V2Ir3Cu3 [P-4m2], at 10 GPa
functional: WC
N(E) within ~0.2 eV of E$_F$: 0.965 states/eV per atom

O$_8$Ti$_3$Zr [P2], +0.8% uniaxial deformation along [001]
functional: rigid-ion Morse (force field)
ΔE vs. the undeformed cell: 0.650 meV per atom
uniaxial stress (tension positive): 2.398 GPa

alpha-NiS [P6$_3$/mmc]
functional: SevenNet-l3i5 (machine-learned potential)
V/N: 13.3 Å^3/atom
lab value: volume = 13.71 Å³/atom (300 K, diffraction)

AlNi$_2$Sb [P4mm]
functional: MACE-MPA-0 (machine-learned potential)
B$_0$: 95 GPa